Crystal	Space group	System	measured	Method	Remark	Result
BiHf2NaO6	R3, no. 146	uniaxial strain ∥ [11-20]: +3%, transverse dimensions constant	-	DFT-PBEsol	-	tension-positive uniaxial stress 6.559 GPa
BaNi	P6_3/mmc, no. 194	-	-	DFT-r2SCAN	-	unit-cell parameter a 5.158 Å; lattice parameter c 4.704 Å; volumetric mass density 6.006 g/cm3; average nearest-neighbor distance 2.777 Å
NbP2Ti	P-3m1, no. 164	-	-	MACE-MPA-0 (machine-learned potential)	-	lowest zone-center optical phonon frequency (negative if imaginary) 177.9 cm-1
InO3Sb	Pna2_1, no. 33	-	-	SevenNet-l3i5 (machine-learned potential)	-	V/N 19 A^3/atom
FO2Ta	Imma, no. 74	-	-	GAM	-	V/N 15 A^3/atom
CdZnSeTe	R3m	+0.8% biaxial strain in the (10-10) plane	-	PET-OMAD-S (machine-learned potential)	-	V/N 28 A^3/atom
AuCuI4RbTl	C2, no. 5	uniaxial [100] strain of -1%	-	PET-OMat-S (machine-learned potential)	-	V/N 43 A^3/atom
CaIn2OS3	Cm, no. 8	-	-	DFT-r2SCAN	doubtful	reciprocal of the direction-averaged inverse hole effective mass 0.691 mₑ
D03 Fe3Si	-	uniaxial [001] strain of -0.8%	unstrained Fe3Si (DO3 ordered, Fm-3m): ordered moment 1.35 μB (for Fe, polarized neutron diffraction)	DFT (LDA)	-	density of states N(E) averaged over approximately E_F ± 0.2 eV 1.066 states/eV per atom; average Fermi velocity 1.630 10⁵ m/s; spin polarization P close to the Fermi level 47.84 %; largest on-site spin moment 2.278 Bohr magnetons; energy relative to the unstrained structure 0.372 meV/atom; tension-positive uniaxial stress -1.530 GPa
Al5As3Sb2	Imm2	+2% biaxial strain in the (001) plane	-	PET-MAD-S 1.6 (machine-learned potential)	-	energy relative to the unstrained structure 5.567 meV/atom; average in-plane stress (tensile positive) 1.725 GPa
AlMgRhTi	F-43m, no. 216	-	-	WC	-	reciprocal of the direction-averaged inverse hole effective mass 1.042 mₑ
C3Ga4	R-3m, no. 166	under biaxial strain of -0.8% in the (0001) plane	-	DFT-HSE06	-	computed band gap 1.0 eV
Au2InSnSb2	R3m	-	-	PET-OMat-S (machine-learned potential)	without LO-TO splitting	highest phonon wavenumber at q = 0 (without LO–TO splitting) 117 cm-1
CsHfLi2RbSe4	P2, no. 3	-	-	DFT-HSE06	doubtful: it includes the strain energy of another functional's geometry	mixing enthalpy with respect to C222 Cs2Li2HfSe4 and C222 Rb2Li2HfSe4 1.026 meV/atom
Ga6InP7	I-4m2, no. 119	-	-	DFT (LDA)	doubtful: it includes the strain energy of another functional's geometry	ΔH_f -0.4 eV atom⁻¹
MgSrZn4	P6/mmm, no. 191	-	-	PET-MAD-S 1.6 (machine-learned potential)	-	elastic stiffness constant C44 26.48 GPa; Hill-averaged Poisson ratio 0.224; isotropic aggregate V_P 4.426 km/s; isotropic aggregate V_S 2.641 km/s; Debye temperature derived from elastic moduli 319.2 K